Simulation summary

PBEsol predicts that CrCo₂Ni₂ intermetallic (No. 12) (remark: doubtful) has a formation energy of 0.02 eV/atom.
PET-OMat-S (machine-learned potential) gives molybdenum cobalt silicide (MoCo₃Si₄) (No. 146) a formation energy of -0.43 eV/atom.
MACE-MPA-0 (machine-learned potential) predicts that LaCuO2 (Pmma) has a formation energy of -2.17 eV/atom.
SevenNet-l3i5 (machine-learned potential) predicts that NiHf intermetallic (No. 11) (remark: doubtful) has a formation energy of -0.54 eV/atom. Experimentally, NiHf (Cmcm) has a formation enthalpy of -0.5006 eV/atom (298 K, direct synthesis calorimetry).